Within r²SCAN, Y2WMoGe2C [Cm] is found to have an electronic DOS in a window of about ±0.2 eV centered on the Fermi energy of 0.253 states/eV per atom. Within r²SCAN+D3(BJ), C2 N2 O6 S2 [C2/c, No. 15] (remark: doubtful) is found to have a hole eff. mass (directional harmonic avg.) of 9.173 mₑ. Ge1 Pd1 Ti1 [P-62m, No. 189] (+1.6% uniaxial strain along [0001]) was studied in r²SCAN+SOC, where its atomic volume equals 15.6 Å^3/atom. Experiment gives unstrained Ge1 Pd1 Ti1 (P-62m) a volume of 15.52 Å³/atom (293 K, diffraction). Nb6AlGa [Pm-3] was studied in PET-OMAD-S (machine-learned potential), where its E_f equals -0.19 eV atom⁻¹. Co4Ni3Cu [P2/m] was studied in PBEsol+DMFT, where its max. long-lived d moment (PM state) equals 1.021 Bohr magnetons, its largest instantaneous d-shell moment m_inst equals 1.661 Bohr magnetons and its quasiparticle mass enhancement 1/Z equals 2.393. C2 Sc3 [R-3m, No. 166] was studied in SCAN+rVV10 (remark: doubtful: it includes the strain energy of another functional's geometry), where its E_f equals -0.61 eV atom⁻¹. Within PET-OMat-S (machine-learned potential), Ca1 Cs2 Pb2 Te4 [C2/m, No. 12] is found to have a shear modulus (VRH average) of 7.21 GPa, a Hill-averaged Young's modulus of 18.50 GPa, a ν (Hill average) of 0.284, a polycrystalline longitudinal sound velocity of 2.129 km s⁻¹, an aggregate shear-wave velocity V_S of 1.170 km s⁻¹ and a Debye temperature (elastic) of 110.7 K. Within BEEF-vdW, As1 B6 P5 [Cm, No. 8] (+3.38% shear strain between [001] and [010]) is found to have a hole eff. mass (directional harmonic avg.) of 0.281 mₑ. Within EAM (force field), Fe1 Ni1 Pt2 [I4/mmm, No. 139] is found to have an atomic volume of 12.7 Å^3/atom. Nb3 Ta8 [C2/m, No. 12] (-2% biaxial strain in the (001) plane) was studied in r²SCAN, where its cell parameter a equals 15.23 Å, its b equals 4.569 Å, its c lattice constant equals 5.618 Å, its density equals 14.67 g cm⁻³, its ⟨d_NN⟩ equals 2.813 Å and its minimum distance from Nb to its nearest neighbors equals 2.801 Å. Within B3LYP, C9H5N [P-1] (at 1 GPa) is found to have a theoretical E_gap of 4.19 eV. Within HSE06+D3, C8H10S4 [P21] is found to have a theoretical E_gap of 3.03 eV.